DFT results

beta-silicon carbide | DFT-LDA | mean atomic volume 10 Å3/atom; vs expt.: volume 10.35 Å³/atom (diffraction)
Ir2SbAsS2 (P21), (001) surface, 11.8 Å film | DFT (PBE) | computed band gap E$_g$ 0.4 eV
OsPt4 (R-3m) | r2SCAN+SOC | electronic density of states near the Fermi level (within about 0.4 eV) 1.070 states/eV per atom
trigonal CoCl$_2$ (cobalt chloride) (P-3m1) | TPSS | maximum local spin moment 2.543 μB; vs expt.: CoCl2 (rhombohedral, R-3m): ordered moment 3.1 μB (for Co, neutron diffraction)
α-cristobalite-like CO2 (P41212), (001) surface, 7.1 Å film | DFT (PBE) | γ$_{surf}$ -0.7 J/m²
tetragonal AuIn$_2$ (P4/nmm) | r2SCAN+rVV10 (remark: doubtful) | electronic density of states near the Fermi level (within about 0.4 eV) 0.353 states/eV per atom
NbSi3C4 (P3m1), N substituting for C (site 4 of 4), 6.25% N | DFT (PBEsol) | electronic density of states near the Fermi level (within about 0.4 eV) 0.265 states/eV per atom
defect chalcopyrite cadmium gallium selenide, neutral Ga-site vacancy (V$_{Ga}$) (site 1 of 2), 35-atom host supercell | DFT (PBEsol) | average outward breathing displacement of the defect's nearest neighbours -0.548 Å | largest displacement of a host atom 0.947 Å
Fe3Co (Cmmm), (010) surface, 8.1 Å film | DFT (PBEsol) | electronic density of states near the Fermi level (within about 0.2 eV) 0.914 states/eV per atom | spin polarization near the Fermi level -52.38 % | maximum local spin moment 2.742 μB
tetragonal HfZrSi$_2$O$_8$ (I-4m2), neutral Li interstitial defect (Li$_{i}$), 36-atom host supercell | DFT (PBEsol) | computed widest band gap in the vicinity of the Fermi level 4.773 eV | computed energy of the lowest unoccupied state relative to the highest occupied state 0.000 eV
orthorhombic TiAl$_4$ (Immm) | EAM (force field) (remark: doubtful: it relaxed to a cell whose proportions differ from the given one's by over 8%) | mean atomic volume 16 Å3/atom
rhombohedral Al$_2$PAs (R3m) | MACE-MPA-0 (machine-learned potential) | lowest zone-center optical phonon frequency (negative if imaginary) 95.78 1/cm
zinc-blende aluminum arsenide(110) surface, 10.1 Å thick film | SCAN | EA 4.5 eV; vs expt.: AlAs (F-43m): electron affinity 3.5 eV (approximate value)
monoclinic GeSiO$_4$ (C2), N substituting for O (N$_{O}$) (site 2 of 5), 4.17% N substitution | PBE+D3 | computed widest band gap in the vicinity of the Fermi level 1.749 eV | computed energy of the lowest unoccupied state relative to the highest occupied state 1.195 eV
tetragonal MgZn$_2$O$_3$ (I-4m2), neutral Mg-site vacancy (V$_{Mg}$), (001) biaxial strain ε = -2.4%, 30-atom cell, relative to the pure elements | revPBE+D3(BJ) (remark: doubtful: it includes the strain energy of another functional's geometry) | energy of formation 8.1 eV
beta-tin nitride(0001) surface (P6$_3$/m), 3.4 Å thick film | r2SCAN meta-GGA | EA 4.7 eV